Computed values

With SevenNet-0+D3(BJ) (machine-learned potential), we obtain for Sn3S2Se4 (space group C2/m) a bulk modulus of 32 GPa.
With PET-MAD-S 1.6 (machine-learned potential), we obtain for ordered Hf0.25Zr0.25Ti0.5Si2 (space group Cm) a bulk modulus of 128 GPa.
With MACE-MPA-0+D3(BJ) (machine-learned potential), we obtain for Zn2Sn2As3P (space group C2) a bulk modulus of 72 GPa.
With PET-OMat-S (machine-learned potential), we obtain for CoAg (space group P-6m2) a bulk modulus of 125 GPa.
Calculations on L10 CuNi with r²SCAN yield a bulk modulus of 198 GPa.
With MACE-MPA-0 (machine-learned potential), we obtain for Ru2GeSi (space group P21) a bulk modulus of 166 GPa.
Calculations on ZnCd3Te4 (space group P-43m) with bond-order (force field) yield a bulk modulus of 40 GPa.
Calculations on ordered Si0.375Ge0.625 (space group P-43m) with GFN1-xTB (tight binding) yield a bulk modulus of 74 GPa.
Calculations on SiGe3O8 (space group C2) with MACE-MPA-0 (machine-learned potential) yield a bulk modulus of 18 GPa.
Calculations on ordered Al0.5Ga0.5P0.25As0.5Sb0.25 (space group P2) with PET-OMat-S (machine-learned potential) yield a bulk modulus of 61 GPa.
Calculations on diamond-cubic Ge (space group Fd-3m) with GGA-PBEsol yield a bulk modulus of 68 GPa. As measured, it has a bulk modulus of 77.2 GPa.
Calculations on ordered Sr2Mg0.5Zn0.5N2 (space group Cmmm) with SevenNet-l3i5 (machine-learned potential) yield a bulk modulus of 58 GPa.
With PET-MAD-S 1.6+D3(BJ) (machine-learned potential), we obtain for YSc2Al3N6 (space group P2/m) a bulk modulus of 182 GPa.
Calculations on Si5C3Ge2 (space group Imm2) with PET-OMat-S (machine-learned potential) yield a bulk modulus of 130 GPa.
With LDA, we obtain for ordered CuBr0.25Cl0.75 (space group P-43m) a bulk modulus of 69 GPa.
Calculations on L12 Ag3Au (space group Pm-3m) with RPBE yield a bulk modulus of 80 GPa.
Calculations on beta-silicon carbide with AM05 yield a bulk modulus of 221 GPa. In experiments on it, the bulk modulus is 224 GPa (β (cubic)).
Calculations on InGaAl8P10 (space group Pm) with PET-OMat-S (machine-learned potential) yield a bulk modulus of 79 GPa.
Calculations on Ni2Al5 (space group P63/mmc) with EAM (force field) (remark: doubtful: it relaxed to a cell whose proportions differ from the given one's by over 8%) yield a bulk modulus of 86 GPa.
Calculations on Pd2TeSe3 (space group P21) with MACE-MPA-0 (machine-learned potential) yield a bulk modulus of 62 GPa.
With PET-MAD-S 1.6 (machine-learned potential), we obtain for In2Ga2AlAs5 (space group R3m) a bulk modulus of 61 GPa.
With GGA-PBE, we obtain for potassium (space group Im-3m) a bulk modulus of 7 GPa. As measured, it has a bulk modulus of 3.2 GPa (isothermal).
Calculations on TiTa2NbC4 (space group P2/m) with GGA-PBE yield a bulk modulus of 298 GPa.
Calculations on FeCoNi (space group P3m1) with EAM (force field) yield a bulk modulus of 156 GPa. In experiments on FeCoNi (alloy, Fm-3m), the bulk modulus is 177 GPa (from single-crystal sound velocities).
With GGA-PBEsol, we obtain for ordered Ga0.75Al0.25P0.75Sb0.25 (space group Pmm2) a bulk modulus of 75 GPa.
With PET-OMat-S (machine-learned potential), we obtain for InAlPSb (space group P3m1) a bulk modulus of 48 GPa.
Calculations on YTaMo3W (space group R3m) with MACE-MPA-0 (machine-learned potential) yield a bulk modulus of 181 GPa.
With SevenNet-0 (machine-learned potential), we obtain for zinc metasilicate (space group C2/m) a bulk modulus of 156 GPa. In experiments on ZnSiO3 (ilmenite), the bulk modulus is 216 GPa (K' assumed 4, static compression XRD).
With PET-OMAD-S (machine-learned potential), we obtain for Li3Ag3Sn2 (space group Pmmm) a bulk modulus of 43 GPa.
With GGA-PBE, we obtain for MgZnGeO4 (space group C2/m) a bulk modulus of 112 GPa.
With LDA, we obtain for beta-mercury sulfide a bulk modulus of 65 GPa. Measurements on HgS (P3221) find a bulk modulus of 19.4 GPa (powder, high-pressure X-ray diffraction to 20 GPa).
Calculations on ordered Cd0.4Zn0.6S0.6Se0.4 (space group R3m) with Stillinger-Weber (force field) yield a bulk modulus of 73 GPa.